Calculated properties

We ran MS-PBEl on orthorhombic WVB4 in Pmmm, orthorhombic (+2% uniaxial strain parallel to [100]) and found that its density of states within about 0.2 eV of the Fermi level is 0.402 states/eV per atom.

When Fe5Ge2 in Ibam is calculated with EV93, the theoretical band gap is 0.0 eV.

We ran DFT-PBEsol on trigonal In2Al4As3Bi3 in P3m1, trigonal (cell parameters taken from In2Al4As3Sb3) and found that its theoretical band gap is 0.0 eV.

We ran PET-OMAD-S (machine-learned potential) on monoclinic V2ZnCaO7 in C2, monoclinic and found that its lowest optical phonon at the zone centre (negative if imaginary) is 85.64 cm⁻¹.

We ran PBEsol+SOC on CsCl-type PdMn (-2.4% equibiaxial strain in (001)) (remark: not the ground state) and found that its density of states within about 0.2 eV of the Fermi level is 0.529 states/eV per atom, its largest spin moment on one atom is 3.887 μB and its largest orbital moment on one atom, in size is 0.031 μB. In the lab, unstrained PdMn (P4/mmm) shows an ordered moment of 4.4 μB (for Mn, neutron diffraction).

When rhombohedral ordered MgZr0.5Ti0.5O3 in R3, rhombohedral (-2.4% equibiaxial strain in (11-20)) is calculated with GW (G0W0@PBEsol), the theoretical smallest direct gap is 5.866 eV.

We ran DFT-r2SCAN on cubic AlAgPtSc in F-43m, cubic and found that its formation energy is -0.8 eV per atom.

We ran DFT (LDA) on L10 IrV in P4/mmm, tetragonal and found that its elastic constant C13 is 245.8 GPa, its elastic constant C33 is 460.7 GPa, its elastic constant C44 is 173.4 GPa, its Poisson's ratio (Hill average) is 0.305, its longitudinal speed of sound in a polycrystal is 5.739 km/s and its transverse speed of sound in a polycrystal is 3.041 km/s.

When sulvanite NbCu3Te4 in P-43m is calculated with DFT-PBEsol, the density is 6.546 g/cm³, the mean distance to the nearest neighbour is 2.590 Å, the lattice constant a is 5.862 Å and the mean distance from the Cu site to its 6 nearest neighbours is 2.697 Å. Experimentally, it has a = 5.922 Å (powder, X-ray diffraction).

When rhombohedral magnesium tin nitride (MgSnN2) in R-3m, rhombohedral is calculated with B1WC, the theoretical band gap is 3.3 eV. Experiment gives MgSnN2 (alloy, Fm-3m) a band gap of 2.3 eV.

When NaAg3HfTe4 in P-43m is calculated with DFT (LDA), the theoretical band gap is 1.5 eV.

When monoclinic Ca2GeTe4 in P21/m, monoclinic is calculated with r²SCAN+SOC (remark: doubtful: it includes the strain energy of another functional's geometry), the formation energy is -1.0 eV per atom.

When monoclinic ordered AgAsSe0.5S0.5 in Pc, monoclinic is calculated with TM (remark: doubtful: it includes the strain energy of another functional's geometry), the formation energy is 0.1 eV per atom.

We ran DFT-r2SCAN on tetragonal Sc4BSb2 in I4/mmm, tetragonal (-3% (100) biaxial strain, out-of-plane dimension fixed) and found that its theoretical band gap is 0.0 eV.

When Zr2N2Te in Immm (+1% biaxial strain in the (001) plane) is calculated with DFT-PBEsol, the theoretical smallest direct gap is 0.357 eV.

We ran TM on trigonal Sn2CoAuNi8 in P3m1, trigonal and found that its density of states within about 0.4 eV of the Fermi level is 1.008 states/eV per atom, its spin polarisation near the Fermi level is -24.07 % and its largest spin moment on one atom is 1.780 μB.

We ran DFT-r2SCAN on alpha-CdUO4 (+1.5% equibiaxial strain in (0001)) and found that its strain normal to the (0001) plane is -1.970 %.

We ran DFT-PBEsol on orthorhombic Sn3Pd in Pmmn, orthorhombic (+1% equibiaxial strain in (001)) and found that its theoretical band gap is 0.0 eV.

We ran PET-OMat-S (machine-learned potential) on tetragonal Sn5Fe in I4/mcm, tetragonal and found that its formation energy is 0.1 eV per atom.

We ran DFT-r2SCAN on orthorhombic RuPt5 in Cmmm, orthorhombic (remark: doubtful: two programs disagree under PBEsol) and found that its extinction coefficient at 589 nm is 5.281.

When Ru in Fm-3m is calculated with DFT-PBEsol, the density of states within about 0.2 eV of the Fermi level is 1.040 states/eV per atom, the mean Fermi velocity is 6.962 10⁵ m/s, the shear modulus (Hill average) is 208.4 GPa, the Young's modulus (Hill average) is 520.3 GPa, the elastic constant C11 is 527.6 GPa and the elastic constant C12 is 253.4 GPa. Experimentally, Ru (P63/mmc) has a Young's modulus of 414 GPa (static). Experimentally, Ru (hexagonal, P63/mmc) has a shear modulus of 170 GPa (293 K).

When orthorhombic AlNbF5 in Immm, orthorhombic is calculated with DFT-r2SCAN (remark: doubtful: a missing or small moment may come from starting with too little spin, or none), the density of states within about 0.2 eV of the Fermi level is 0.941 states/eV per atom.

When monoclinic ordered Cd2Sn0.5Si0.5O4 in P2/m, monoclinic is calculated with SOGGA11, the hole mass (harmonic mean over directions) is 6.186 m_e.

When trigonal Hf2NbCr3N6 in P3m1, trigonal is calculated with DFT-HSE06, the density of states within about 0.4 eV of the Fermi level is 0.173 states/eV per atom, the spin polarisation near the Fermi level is -32.14 % and the largest spin moment on one atom is 2.688 μB.